Calculated properties

monoclinic Hf₂S₃Se (Pm, no. 6) by HSE06+D3 → cell length a 6.119 Å, unit-cell edge length b 3.646 Å, lattice parameter c 6.309 Å, ρ 6.278 g cm⁻³, average nearest-neighbor distance ⟨dNN⟩ 2.551 Å, lattice parameter β (conventional cell) 90.13 deg
trigonal Ag₂CaTe₂ (P-3m1, no. 164), same cell size and shape as SrAg₂Te₂ by r²SCANh → calculated direct gap Eg,dir 1.851 eV
monoclinic Zn₂SnTl₂Te₄ (C2/m, no. 12) by GGA-PBEsol → enthalpy of formation -0.28 eV per atom
monoclinic CdLi₂SiSeTe₃ (Cm, no. 8) by GGA-PBEsol (remark: doubtful) → low-frequency dielectric constant 9.8
orthorhombic Bi₂Ti₄Sb₅As (Amm2, no. 38), -1.2% biaxial strain parallel to (010) by HSE06 hybrid DFT → volume 20.9 Å^3/atom
cubic Ag₂ScY (Fm-3m, no. 225) by PET-OMat-S (machine-learned potential) → lowest zone-center optical phonon frequency (negative if imaginary) 64.16 cm-1
rhombohedral Ga₂Zn₂Ba₂Sr (R-3m, no. 166) by GGA-PBEsol → calculated bandgap 0.00 eV
trigonal RhCaO₆Br (P312, no. 149) by SevenNet-0 (machine-learned potential) → lowest zone-center optical phonon frequency (negative if imaginary) 106.5 cm-1
cubic Hg₃SnS₄ (P-43m, no. 215) by r2SCAN meta-GGA → calculated bandgap 0.50 eV
orthorhombic Au₈La₂SrBa (Immm, no. 71) by HSE06 hybrid DFT → volume 26.2 Å^3/atom
trigonal Pt₂S₃Te (P3m1, no. 156), +1.5% biaxial strain parallel to (0001) by LDA+SOC → average DOS within approximately ±0.2 eV of the Fermi level 0.256 states/eV per atom
In2PtAg (P4/mmm) by HSE06 hybrid DFT (remark: doubtful: it includes the strain energy of another functional's geometry) → enthalpy of formation -0.28 eV per atom
monoclinic CaAs₂S₃O (Cm, no. 8) by SevenNet-l3i5 (machine-learned potential) → volume 22.8 Å^3/atom
Mg3ZnGe2O8 (P-3m1) by PET-OMat-S+D3(BJ) (machine-learned potential) → G_VRH 46.97 GPa, modulus of elasticity (Hill average) 124.3 GPa, elastic tensor component C11 157.4 GPa, elastic tensor component C12 98.44 GPa, elastic tensor component C13 61.91 GPa, elastic tensor component C33 322.4 GPa
trigonal AlMo₃CN (P-3m1, no. 164) by GGA-PBEsol → calculated bandgap 0.00 eV
rhombohedral CSi₄ (R-3m, no. 166) by PET-OMat-S (machine-learned potential) → volume 16.1 Å^3/atom
rhombohedral HfScLaBaO₆ (R3, no. 146) by GGA-PBEsol → mean clamped-ion dielectric constant 4.512, n_avg (long-wavelength limit, mean over directions) 2.124, birefringence n∥ − n⊥ relative to the optic axis -0.039
orthorhombic TlCs₂Cl₃ (Immm, no. 71), +0.75% biaxial strain parallel to (001) by GLLB-SC → calculated bandgap 6.93 eV
cubic dinickel silicide (Fm-3m, no. 225) by PET-OMat-S (machine-learned potential) → enthalpy of formation -0.40 eV per atom [measured: Ni2Si (anti-PbCl2 type, low-temperature form, Pnma): formation enthalpy = -132 kJ/mol (298 K)]
hexagonal ZnRuSr (P-6m2, no. 187) by vdW-DF → volume 24.2 Å^3/atom
orthorhombic GaInMg₂Ba (Fmm2, no. 42) by HSE06 hybrid DFT → calculated bandgap 0.00 eV
tetragonal MgLa₂Ca (P4mm, no. 99), same cell size and shape as CaLa₂Zn by r2SCAN meta-GGA → average DOS within approximately ±0.2 eV of the Fermi level 1.087 states/eV per atom, average electron speed at the Fermi level 3.113 10⁵ m/s, intraband plasma frequency ωp (isotropic average) 3.742 eV, Drude plasma frequency for light polarized in the basal plane 3.862 eV, c-axis unscreened plasma energy 3.488 eV, orientationally averaged ρλ figure of merit 15.26 10⁻¹⁶ Ω m²
tetragonal AlAgSiSe₄ (I-4, no. 82) by PET-OMAD-S (machine-learned potential) → volume 23.7 Å^3/atom
trigonal Zn₅Mg₃S₅Te₃ (P3m1, no. 156) by GGA-PBEsol (remark: without LO-TO splitting) → highest-frequency Γ mode without LO–TO splitting 377 cm-1
monoclinic W₃Ti (C2/m, no. 12) by GGA-PBEsol → volume 15.6 Å^3/atom
rhombohedral TaLi₇O₆ (R3, no. 146), ε_[0001] = -2.4%, uniaxial by r²SCAN+D3(BJ)-ATM → mean clamped-ion dielectric constant 3.239, n_avg (long-wavelength limit, mean over directions) 1.800, birefringence n∥ − n⊥ relative to the optic axis 0.020
wurtzite boron phosphide, ε_[0001] = -0.8%, uniaxial by WC → calculated direct gap Eg,dir 2.677 eV [measured: BP (F-43m): smallest direct gap = 4.25 eV (film, photo- and electroreflectance)]
monoclinic SnAg₄Ni (C2/m, no. 12), same cell size and shape as PdAg₄Sn by r2SCAN meta-GGA (remark: without LO-TO splitting) → highest-frequency Γ mode without LO–TO splitting 167 cm-1
orthorhombic InCsSe (Cmcm, no. 63) by HISS → calculated bandgap 0.29 eV
alpha-quartz GeO2 (P3121), -3% biaxial strain in the (0001) plane by GGA-PBEsol → volume 13.0 Å^3/atom [measured: unstrained GeO2 (P3221): volume = 13.53 Å³/atom (diffraction)]
LiRu2Si (Fm-3m), on the lattice of LiCo2Si by GGA-PBEsol → average DOS within approximately ±0.2 eV of the Fermi level 0.727 states/eV per atom, average electron speed at the Fermi level 6.580 10⁵ m/s
CaIrRuSn2 (I-4m2) by HSE06 hybrid DFT → elastic tensor component C33 163.1 GPa, elastic tensor component C44 22.84 GPa, VRH Poisson's ratio 0.337, polycrystalline longitudinal sound velocity 4.173 km s⁻¹, polycrystalline transverse sound velocity 2.070 km s⁻¹, Debye temperature (elastic) 248.0 K